* NpB12 in Fm-3m, #225: DFT (LDA) (remark: doubtful: the run may have ended in a false, metastable or unconverged electronic or spin state) mean density of states in a window of roughly ±0.4 eV centred on EF 0.525 states/eV per atom, maximum spin magnetic moment on a single atom 0.051 Bohr magnetons
* Hf2S3Se in P3m1, #156, Bi-on-Hf substitution (site 4 of 4), on 1 of 12 sublattice sites: DFT (LDA) calculated largest Eg near the Fermi energy 0.454 eV, calculated E_LUMO − E_HOMO 0.000 eV
* MnNi3 in R-3m, #166: DFT-HSE06 net spin moment 1.49 Bohr magnetons per atom [experiment: MnNi3 (Cu3Au(L1_2) type, ordered, Pm-3m): saturation moment per atom 1.1 μB (extrapolated to 0 K, highest reported value)]
* bromargyrite (AgBr), neutral vacant Ag site, 32-atom cell, Br-rich growth conditions: DFT-PBEsol formation energy E_f -0.71 eV
* Rh3Co in P63/mmc, #194: DFT-HSE06 (remark: doubtful: the cells may be in different spin or electronic states, so their differences needn't come from the stated change) mean density of states in a window of roughly ±0.4 eV centred on EF 0.670 states/eV per atom, near-EF spin polarization -21.09 %, maximum spin magnetic moment on a single atom 2.470 Bohr magnetons
* Ta2MoGa in P4/mmm, #123: DFT-PBEsol mean density of states in a window of roughly ±0.4 eV centred on EF 0.589 states/eV per atom
* alpha-AgGaO2 in R-3m, H substituting for O, 1 in 14: PBEsol+D3(BJ) calculated largest Eg near the Fermi energy 1.118 eV, calculated E_LUMO − E_HOMO 0.000 eV [experiment: undoped AgGaO2 (R-3m): optical gap 2.38 eV (optical onset)]
* ScCo2NiC in P4/mmm, #123, neutral Sc-on-Ni antisite defect, cell size N_atoms = 30: DFT-PBEsol mean density of states in a window of roughly ±0.4 eV centred on EF 0.576 states/eV per atom
* Ra2TeH2, (101) slab, ~8 Å thick, indexed on the ordered crystal's axes: mTASK (remark: doubtful: the result may have an error that comes from the set-up or the analysis) calculated E_gap 2.23 eV
* RhCo2Al3 in P4/mmm, (110) surface, 6.1 Å film: DFT-r2SCAN (remark: doubtful) E_vac − EF 4.89 eV
* Y3Sc5N8 in P2/m, neutral Sc-on-Y antisite (site 3 of 3), 32-atom cell, from the pure elements: mBEEF (remark: doubtful: it includes the strain energy of another functional's geometry) formation energy E_f -0.46 eV
* MgAl2Se4 in I-4, #82, neutral vacant Al site (site 1 of 2), cell size N_atoms = 35: DFT-PBEsol total spin moment ms of the cell 1 Bohr magnetons, maximum spin magnetic moment on a single atom 0.257 Bohr magnetons
* (010) Ca2HfPbO6 surface in P21/c, #14, film 5.8 angstroms in thickness: r2SCAN+rVV10 E_vac − E_CBM 3.57 eV
* Sr3SeTe2 in P-3m1, neutral Se interstitial, 24-atom cell, from the pure elements: r2SCAN+rVV10 formation energy E_f 1.29 eV
* Hf2Ni12Si7 in P-3, #147, Ga-on-Si substitution (6-fold site), on 1 of 14 sublattice sites: DFT-HSE06 (remark: doubtful: the average over energy may be far from the value at the Fermi level itself, and can even change the other way) mean density of states in a window of roughly ±0.4 eV centred on EF 0.321 states/eV per atom
* (100) Mn3Si surface in Pmmn, #59, film 8.2 angstroms in thickness: PET-OMat-S (machine-learned potential) specific surface energy 1.82 J/m^2
* NiAs-type TiS, C-on-S substitution, on 1 of 18 sublattice sites: DFT-HSE06 mean density of states in a window of roughly ±0.4 eV centred on EF 0.342 states/eV per atom
* ScNi4Au in F-43m, #216, neutral Ni-on-Au antisite defect, pure-element reservoirs, 24-atom supercell: DFT-HSE06 (remark: doubtful: it includes the strain energy of another functional's geometry) formation energy E_f -1.07 eV
* PtSe2Br2, neutral Se-on-Br antisite defect in a sheet, cell size N_atoms = 20: DFT-PBEsol (remark: doubtful) VBM depth below vacuum 5.63 eV
* PdAgZn2 in Fm-3m, Pt substituting for Pd, 1 in 8: DFT-r2SCAN mean density of states in a window of roughly ±0.4 eV centred on EF 0.292 states/eV per atom
* La3Rh7Au2 in C2/m, #12, neutral vacant Au site, pure-element reservoirs, 36-atom supercell: r2SCAN+D3(BJ) formation energy E_f 1.53 eV
* Hf4Zr2VSb2 in Amm2, #38: DFT-HSE06 mean density of states in a window of roughly ±0.4 eV centred on EF 0.523 states/eV per atom, maximum zone-centre vibrational frequency of the computational cell 298.9 cm-1
* (100) Hg2ZnO3 surface in Cmc21, #36, film 15.8 angstroms in thickness: EV93 E_vac − E_CBM 4.23 eV
* (11-20) Y3AsS2 surface in P-3m1, #164, film 3.9 angstroms in thickness: DFT-HSE06 (remark: doubtful: it includes the strain energy of another functional's geometry) specific surface energy 1.14 J/m^2